r2SCAN gives GaNbTiC (P-6m2, #187) an a-axis length of 3.084 Å, a unit-cell edge length c of 13.54 Å, a theoretical density of 6.625 g/cm³ and a mean nearest-neighbour distance of 2.305 Å. r2SCAN gives Al<sub>6</sub>CuRu<sub>2</sub> (C2/m, #12) an a-axis length of 8.949 Å, a unit-cell parameter b of 3.135 Å, a unit-cell edge length c of 9.434 Å, a theoretical density of 5.726 g/cm³, a mean nearest-neighbour distance of 2.574 Å and a conventional-cell β of 110.4 deg. PBEsol predicts that Sn<sub>4</sub>CuAg<sub>4</sub>Au (Pm, #6) (-2% biaxial strain parallel to (001)) has an a-axis length of 5.803 Å, a unit-cell parameter b of 4.530 Å, a unit-cell edge length c of 7.850 Å, a theoretical density of 9.454 g/cm³, a mean nearest-neighbour distance of 2.760 Å and a minimum first-shell distance around Au of 2.772 Å. r2SCAN predicts that NiCo<sub>2</sub> (C2/m, #12) has an a-axis length of 7.836 Å, a unit-cell parameter b of 3.522 Å, a unit-cell edge length c of 4.920 Å, a theoretical density of 9.175 g/cm³, a mean nearest-neighbour distance of 2.452 Å and a conventional-cell β of 109.7 deg. r2SCAN gives SnInNiPd (P4mm, #99) (uniaxially strained by -3.6% along [001]) an a-axis length of 3.656 Å, a unit-cell edge length c of 5.261 Å, a theoretical density of 9.415 g/cm³, a mean nearest-neighbour distance of 2.572 Å, a minimum first-shell distance around Pd of 2.553 Å and a distance from palladium to the furthest atom in its first coordination sphere of 3.074 Å. r2SCAN+rVV10 predicts that PdGeS<sub>2</sub>Se (C2/m, #12) has an a-axis length of 14.32 Å, a unit-cell parameter b of 3.503 Å, a unit-cell edge length c of 9.364 Å, a theoretical density of 4.777 g/cm³, a mean nearest-neighbour distance of 2.284 Å and a conventional-cell β of 107.5 deg. r2SCAN gives YPd5Se (P4/mmm) an a-axis length of 4.124 Å, a unit-cell edge length c of 7.138 Å, a theoretical density of 9.575 g/cm³, a mean nearest-neighbour distance of 2.663 Å, a minimum first-shell distance around Pd of 2.568 Å and a distance from palladium to the furthest atom in its first coordination sphere of 2.916 Å. r2SCAN gives Nb<sub>3</sub>Si<sub>2</sub> (P4/mbm, #127) (-1% biaxial strain parallel to (110)) an a-axis length of 6.715 Å, a unit-cell edge length c of 3.468 Å, a theoretical density of 7.112 g/cm³, a mean nearest-neighbour distance of 2.523 Å, a minimum first-shell distance around Si of 2.394 Å and a distance from silicon to the furthest atom in its first coordination sphere of 2.676 Å. r2SCAN predicts that RhZrHf<sub>4</sub> (P4/mmm, #123) (uniaxially strained by +0.5% along [001]) has an a-axis length of 3.217 Å, a unit-cell edge length c of 11.99 Å, a theoretical density of 12.15 g/cm³, a mean nearest-neighbour distance of 2.964 Å, a minimum first-shell distance around Rh of 2.807 Å and a distance from rhodium to the furthest atom in its first coordination sphere of 2.807 Å. PBEsol predicts that Sc<sub>2</sub>Bi<sub>2</sub>O (P4/mmm, #123) (external pressure of 8 GPa) has an a-axis length of 4.988 Å, a unit-cell edge length c of 3.962 Å, a theoretical density of 8.825 g/cm³, a mean nearest-neighbour distance of 2.427 Å and a mean Bi-site bond distance (CN = 2) of 2.494 Å. HSE06 gives MnPb<sub>4</sub>Se<sub>2</sub>Te<sub>3</sub> (I4mm, #107) (+1.2% biaxial strain parallel to (001)) (remark: not the ground state) an a-axis length of 4.505 Å, a unit-cell edge length c of 31.24 Å, a theoretical density of 7.462 g/cm³, a mean nearest-neighbour distance of 2.969 Å, a minimum first-shell distance around Mn of 2.639 Å and a distance from manganese to the furthest atom in its first coordination sphere of 3.193 Å. r2SCAN gives MoNb<sub>2</sub>Ta<sub>2</sub>P<sub>5</sub> (P-6m2, #187) (uniaxially strained by -2.25% along [11-20]) an a-axis length of 3.302 Å, a unit-cell edge length c of 33.09 Å, a theoretical density of 8.610 g/cm³, a mean nearest-neighbour distance of 2.503 Å, a minimum first-shell distance around Ta of 2.518 Å and a distance from tantalum to the furthest atom in its first coordination sphere of 2.535 Å. r2SCAN+rVV10 gives PtTiSe<sub>3</sub>Te (Cm, #8) (external pressure of 1.5 GPa) an a-axis length of 13.65 Å, a unit-cell parameter b of 3.630 Å, a unit-cell edge length c of 6.129 Å, a theoretical density of 7.429 g/cm³, a mean nearest-neighbour distance of 2.504 Å and a mean Ti-site bond distance (CN = 8) of 2.745 Å. r2SCAN gives MnPb4 (Fmmm) (remark: not the ground state) an a-axis length of 6.709 Å, a unit-cell parameter b of 6.728 Å, a unit-cell edge length c of 13.16 Å, a theoretical density of 9.884 g/cm³, a mean nearest-neighbour distance of 2.929 Å and a minimum first-shell distance around Pb of 2.929 Å. PBEsol gives GaCo<sub>6</sub>Mn<sub>5</sub> (Cmmm, #65) an a-axis length of 3.969 Å, a unit-cell parameter b of 11.92 Å, a unit-cell edge length c of 5.636 Å, a theoretical density of 8.691 g/cm³ and a mean nearest-neighbour distance of 2.414 Å. Experiment gives C17H22B10 (P-1) a = 6.971, b = 11.76, c = 12.98 Å (single crystal, 293 K, single-crystal X-ray diffraction, on the paper's own axes). rVV10 gives C<sub>17</sub>H<sub>22</sub>B<sub>10</sub> (P-1, #2) (remark: doubtful) an a-axis length of 6.754 Å and a unit-cell edge length c of 12.59 Å. PBEsol gives Pt<sub>2</sub>CoW (I4/mmm, #139) (FM) an a-axis length of 3.769 Å, a unit-cell edge length c of 7.788 Å, a theoretical density of 19.00 g/cm³ and a mean nearest-neighbour distance of 2.665 Å. r2SCAN predicts that Li<sub>3</sub>Pt<sub>3</sub>Ca<sub>5</sub>Sr (Cm, #8) has an a-axis length of 7.406 Å, a unit-cell parameter b of 12.84 Å, a unit-cell edge length c of 7.602 Å, a theoretical density of 4.347 g/cm³, a mean nearest-neighbour distance of 2.766 Å and a conventional-cell β of 109.1 deg. r2SCAN gives MnFeSn (Pnma) an a-axis length of 5.338 Å, a unit-cell parameter b of 4.299 Å, a unit-cell edge length c of 8.412 Å, a theoretical density of 7.895 g/cm³ and a mean nearest-neighbour distance of 2.684 Å. HSE06 predicts that ZnHgMgSe<sub>3</sub> (P6<sub>3</sub>mc, #186) (external pressure of 6 GPa) has an a-axis length of 4.069 Å, a theoretical density of 6.086 g/cm³, a mean nearest-neighbour distance of 2.467 Å and a mean Hg-site bond distance (CN = 4) of 2.574 Å. r2SCAN predicts that Cu<sub>7</sub>Ag (P-6m2, #187) has an a-axis length of 4.119 Å, a unit-cell edge length c of 7.349 Å, a theoretical density of 8.500 g/cm³, a mean nearest-neighbour distance of 2.371 Å, a minimum first-shell distance around Ag of 2.378 Å and a distance from silver to the furthest atom in its first coordination sphere of 2.694 Å. PBEsol predicts that Zn<sub>2</sub>HgMg<sub>3</sub>S<sub>6</sub> (P1, #1) (Cm ordering, 40% unlike pairs) has an a-axis length of 3.947 Å, a unit-cell parameter b of 7.554 Å, a unit-cell edge length c of 9.447 Å, a theoretical density of 3.779 g/cm³ and a mean nearest-neighbour distance of 2.383 Å. r2SCAN gives Al<sub>2</sub>Ga<sub>3</sub>InN<sub>6</sub> (C222, #21) (-1% biaxial strain parallel to (001)) an a-axis length of 4.493 Å, a unit-cell parameter b of 13.47 Å, a unit-cell edge length c of 4.586 Å, a theoretical density of 5.528 g/cm³, a mean nearest-neighbour distance of 1.929 Å and a minimum first-shell distance around N of 1.894 Å. r2SCAN+rVV10 predicts that SnZrHf<sub>2</sub>S<sub>8</sub> (P2/m, #10) has an a-axis length of 5.911 Å, a unit-cell parameter b of 7.310 Å, a unit-cell edge length c of 6.326 Å, a theoretical density of 5.002 g/cm³, a mean nearest-neighbour distance of 2.546 Å and a conventional-cell β of 90.12 deg. r2SCAN gives Hf<sub>2</sub>N<sub>2</sub>Se (P6<sub>3</sub>/mmc, #194) (+1.6% biaxial strain parallel to (0001)) an a-axis length of 3.664 Å, a unit-cell edge length c of 13.01 Å, a theoretical density of 10.19 g/cm³, a mean nearest-neighbour distance of 2.284 Å, a minimum first-shell distance around Hf of 2.129 Å and a distance from hafnium to the furthest atom in its first coordination sphere of 2.154 Å. r2SCAN+D3(BJ) predicts that ordered In<sub>0.25</sub>Ga<sub>0.75</sub>TlSe<sub>2</sub> (P3m1, #156) (+0.5% biaxial strain parallel to (0001)) has an a-axis length of 3.977 Å, a theoretical density of 6.504 g/cm³, a mean nearest-neighbour distance of 2.607 Å, a minimum first-shell distance around In of 2.628 Å, a distance from indium to the furthest atom in its first coordination sphere of 2.788 Å and an out-of-plane strain ε<sub>⊥</sub> for the (0001) orientation of -0.418 %. r2SCAN+D3(BJ) gives Mo<sub>3</sub>SSe<sub>5</sub> (Cm, #8) (+1.5% biaxial strain parallel to (001)) an a-axis length of 13.22 Å, a unit-cell parameter b of 3.332 Å, a unit-cell edge length c of 9.980 Å, a theoretical density of 6.419 g/cm³, a mean nearest-neighbour distance of 2.482 Å and a minimum first-shell distance around Mo of 2.392 Å. PBEsol predicts that FeRu4CoAl6 (Amm2) (remark: not the ground state) has an a-axis length of 5.889 Å, a unit-cell parameter b of 4.156 Å, a unit-cell edge length c of 12.46 Å, a theoretical density of 7.412 g/cm³ and a mean nearest-neighbour distance of 2.517 Å. In experiments on AlMgB4 (P6/mmm), a = 3.052, c = 6.711 Å (powder XRD). r2SCAN gives AlMgB<sub>4</sub> (P6/mmm, #191) an a-axis length of 3.029 Å, a unit-cell edge length c of 6.707 Å, a theoretical density of 2.946 g/cm³ and a mean nearest-neighbour distance of 1.974 Å. r2SCAN predicts that Rh<sub>4</sub>Mg<sub>2</sub>SrSi<sub>4</sub> (I-42m, #121) (external pressure of 5 GPa) has an a-axis length of 6.881 Å, a unit-cell edge length c of 7.935 Å, a theoretical density of 5.836 g/cm³, a mean nearest-neighbour distance of 2.429 Å and a mean Rh-site bond distance (CN = 4) of 2.354 Å. rev-vdW-DF2 gives GeSb<sub>2</sub>S<sub>4</sub> (R3m, #160) (+1.6% biaxial strain parallel to (0001)) an a-axis length of 3.924 Å, a unit-cell edge length c of 37.06 Å, a theoretical density of 4.478 g/cm³, a mean nearest-neighbour distance of 2.675 Å, a minimum first-shell distance around S of 2.546 Å and a distance from sulfur to the furthest atom in its first coordination sphere of 2.929 Å. HSE06+D3 predicts that CH4N2Se (P-421m) (remark: doubtful: two programs disagree under rVV10) has an a-axis length of 6.216 Å.